First-principles data

When the (001) surface of Zr4N5 (C2/m) (6.8 Å film) is calculated with r2SCAN meta-GGA, the work function is 3.57 eV.
We ran HSE12s on the indium orthophosphate(100) surface (I-4, no. 82) (film thickness 7.8 Å) and found that its calculated band gap is 5.51 eV. As measured, bulk InPO4 (orthorhombic, Cmcm) has a band gap of 4.5 eV.
When Si$_{5}$C (Cmc2$_{1}$, no. 36) is calculated with HSE12s (remark: doubtful: the average over energy may be far from the value at the Fermi level itself, and can even change the other way), the density of states within about 0.4 eV of the Fermi level is 0.034 states/eV per atom.
We ran BEEF-vdW on cobalt incorporated on the palladium sublattice ($\mathrm{Co_{Pd}}$) (next to 4 Mo and 8 Pd) in MgMoPd$_{6}$ (P4/mmm, no. 123) (substituted fraction x = 1/24) (remark: doubtful: it includes the strain energy of another functional's geometry) and found that its substitution energy is 0.44 eV.
When ruthenium incorporated on the indium sublattice ($\mathrm{Ru_{In}}$) in beta-indium(II) selenide (P6$_{3}$/mmc, no. 194) (substituted fraction x = 1/16) is calculated with HSE06+D3(BJ), the calculated widest gap near the Fermi level is 0.342 eV and the calculated gap between filled and empty levels is 0.000 eV. When undoped InSe (P63/mmc) is measured, the band gap is 1.27 eV (300 K, optical absorption).
When Au substituting for Li (site 2 of 2) in hexagonal LiO (P63/mmc) (25% Au) is calculated with HSE06 hybrid DFT, the calculated widest gap near the Fermi level is 2.329 eV and the calculated gap between filled and empty levels is 2.329 eV. Measurements on undoped LiO (P63/mmc) find an optical gap of 3.0 eV (powder, 295 K, UV/Vis diffuse reflectance).
We ran DFT (PBEsol) on the HfZr$_{4}$C$_{5}$(110) surface (I4/mmm, no. 139) (film thickness 9.3 Å) and found that its work function is 4.08 eV.
When the (10-11) surface of EuCd2Sb2 (P-3m1) (10.7 Å film) is calculated with PET-OMat-S (machine-learned potential), the surface energy is 0.29 J/m².
We ran HSE06 hybrid DFT on the (110) surface of MgPb4S4Se (C2/m) (11.6 Å film) and found that its electron affinity is 3.11 eV.
When O substituting for C (next to 3 Nb and 3 V) in TaNb4VC3 (P3m1) (1 in 12) is calculated with BEEF-vdW, the substitution energy is -2.18 eV.
When the TiTa$_{2}$NbC$_{4}$(110) surface (P4mm, no. 99) (film thickness 4.4 Å) is calculated with DFT (PBEsol), the surface energy is 2.00 J/m².
When SrBiO$_{2}$Cl (P2$_{1}$/m, no. 11) is calculated with DFT-LDA (remark: doubtful: it includes the strain energy of another functional's geometry), the energy of formation is -2.30 eV per atom.
We ran HSEsol on TiSn$_{3}$SSe$_{7}$ (Pm, no. 6) and found that its calculated gap between filled and empty levels is 0.046 eV.
We ran r2SCAN meta-GGA on K2InBiBr6 (R3) and found that its lattice constant a is 8.067 Å and its lattice constant c is 20.82 Å.
We ran DFT (PBEsol) on a (110) surface slab of Zr$_{4}$NbPd$_{3}$ (slab thickness of about 7 Å) and found that its work function is 4.07 eV.
We ran PET-OMAD-S (machine-learned potential) on the marcasite-type ruthenium dinitride(001) surface (film thickness 4.0 Å) and found that its surface energy is 1.92 J/m².